First-principles data

According to DFT-r2SCAN, Ba1 La1 Sb1 Se1 [F$\bar{4}$3m] has a volume of 36.2 Å³/atom.
According to DFT-r2SCAN, Cs4GeBr3Cl3 [R3c] has a net magnetic moment of 0.00 μB/atom.
Experimentally, La4 Pb3 (I-43d) has a volume of 33.81 Å³/atom (diffraction). At the DFT-r2SCAN level, La4 Pb3 [I$\bar{4}$3d] shows a volume of 34.9 Å³/atom.
According to G0W0 from HSE06, Mg4 N1 O4 Sc1 [I4/mmm] (start: HSE06) has a least direct gap by G0W0 from HSE06 of 2.99 eV and an excess of the least direct gap over the band gap by G0W0 from HSE06 of 0.00 eV.
At the DFT-PBEsol level, Ga8 Pt3 Zn1 [Pm$\bar{3}$m] shows a volume of 17.4 Å³/atom.
According to r2SCAN+U+rVV10, Ba1 Ni1 O2 [Cmcm] has a formation energy of -2.01 eV/atom.
According to DFT-r2SCAN, Sc4 Se5 [I4/m] has a net magnetic moment of 0.00 μB/atom.
According to DFT-r2SCAN, Ag1 S1 [P6$_3$/mmc] has a least plasma energy over polarisations of 0.99 eV, a share of sunlight that a flat surface absorbs of 64 % and a transmittance of daylight through a film 200 nm thick of 7 %.
At the DFT-r2SCAN level, Al2 Au2 Li1 [P$\bar{3}$m1] shows a formation energy of -0.55 eV/atom.
In the lab, Pb0.5Sr0.5TiO3 (alloy) shows an optical gap of 3.55 eV (film). At the DFT-HSE06 level, O6 Pb1 Sr1 Ti2 [I4mm] shows a theoretical band gap of 3.21 eV.
According to DFT-PBEsol, Br1 F4 K2 La1 [P4/mmm] has a density of 3.85 g/cm³.
At the a constant relaxation time in r2SCAN with spin-orbit coupling level, Bi2 Li3 Y1 [P$\bar{3}$m1] (temperature: 300, doping: 20) shows a Seebeck coefficient with 10²⁰ electrons per cm³ at 300 K from the bands alone of -29 μV/K and a Seebeck coefficient with 10²⁰ holes per cm³ at 300 K from the bands alone of -4 μV/K.
According to phonons alone in r2SCAN, at 300 K, La1 Ru1 Si1 [P4/nmm] has a mean free path of electrons at 300 K in r2SCAN of 3.1 nm.
At the DFT-PBEsol level, F3 Na1 Pb1 [R3c] shows a net magnetic moment of 0.00 μB/atom.
At the DFT-r2SCAN level, Ag6GaO2 [P-3m1] (no spin) shows a volume of 15.0 Å³/atom.
At the r2SCAN+rVV10 level, Ge1 K1 P1 [P6$_3$mc] shows a hole mass in the heaviest direction of 2.23 mₑ, a holes' distance to the next band at their edge of 1.08 eV, an electrons' least distance to the next band, among the states near their edge of 0.23 eV, a holes' least distance to the next band, among the states near their edge of 0.98 eV, a mean mass of the heavier carrier of 0.43 mₑ and a contrast between the electrons' and the holes' directions of 30.4.
According to DFT-HSE06, Cl3 Hg2 I3 Pb1 [R3] has a theoretical band gap of 1.46 eV.
At the perturbation theory for the dielectric response (r2SCAN) level, K2SiP2 [Ibam] shows an electronic permittivity behind the polarons of 5.04.
At the r2SCAN+rVV10 level, Li3Ca2Cl7 [P-1] shows a formation energy of -2.42 eV/atom.
According to DFT-r2SCAN, Cu1 Lu1 Si1 [P6$_3$/mmc] has a width of the hyperbolic range of photon energy of 0.17 eV, a chroma C* of 22, a lightness L* of 80, a redness a* of 1, a yellowness b* of 22 and a least plasma energy over polarisations of 2.57 eV.
According to phonons alone in r2SCAN, at 300 K, Ge1 H1 Sc1 V1 [I4/mmm] has a mean free path of electrons at 300 K in r2SCAN of 8.2 nm.
In the lab, In2Se3 (R-3m) shows a band gap of 1.42 eV (β, single crystal, extrapolated to 0 K, assuming intrinsic conduction, electrical conductivity). At the DFT-HSE06 level, β-In2Se3 [R-3m] shows a theoretical band gap of 0.35 eV.
At the r2SCAN+D4 level, Cl1 F2 I1 [Pnma] shows a formation energy of -1.04 eV/atom.
At the G0W0 from r2SCAN level, Ca1 Cl6 Ge1 K2 [Fm$\bar{3}$m] (start: r²SCAN) shows a least direct gap by G0W0 from r2SCAN of 6.09 eV and an excess of the least direct gap over the band gap by G0W0 from r2SCAN of 0.00 eV.
In the lab, C1 Ga1 Mn3 (Pm-3m) shows a volume of 11.83 Å³/atom (diffraction). At the DFT-r2SCAN level, C1 Ga1 Mn3 [Pm$\bar{3}$m] shows a volume of 12.6 Å³/atom.
According to r2SCAN, harmonic, Mg3 O12 Te1 W2 [P2/c] (element: Te) has a lowest optical phonon at Γ (negative if imaginary) by r2SCAN of 73 cm⁻¹, a highest phonon at Γ without the LO shift by r2SCAN of 921 cm⁻¹, a lowest phonon among the waves that double the cell (negative if imaginary) by r2SCAN of 39 cm⁻¹, a most imaginary phonon (negative, or 0 if there is none) by r2SCAN of 0 cm⁻¹, a top of the phonon spectrum by r2SCAN of 934 cm⁻¹ and a mean phonon frequency by r2SCAN of 415 cm⁻¹.
According to DFT (LDA), LiAlS2 [R-3m] has a depth of absorption at 30.4 nm by TDDFT of 399.0 nm, a depth of absorption at 58.4 nm by TDDFT of 18.7 nm, a reflectance at 30.4 nm by TDDFT of 0.25 %, a reflectance at 58.4 nm by TDDFT of 12.4 % and a depth of absorption at 30.4 nm over that at 58.4 nm of 21.3.
According to DFT-r2SCAN, Ba1 Zn5 [P6/mmm] has a density of 6.54 g/cm³, an energy above competing phases of 80 meV/atom, a cohesive energy of 1.75 eV/atom and a states at Fermi level of 0.42 per eV per atom.
According to DFT-r2SCAN, CaCuSb [P63/mmc] has a bulk modulus of 58 GPa.
According to r2SCAN+rVV10, F6 K2 Ti1 [P$\bar{3}$m1] has a formation energy of -3.58 eV/atom.
According to optB86b-vdW, Cl1 I3 Te4 [Pm] has a density of 5.43 g/cm³ and an energy above competing phases of 17 meV/atom.
According to DFT-HSE06, F7 K1 Sc2 [Cmmm] has a volume of 14.1 Å³/atom.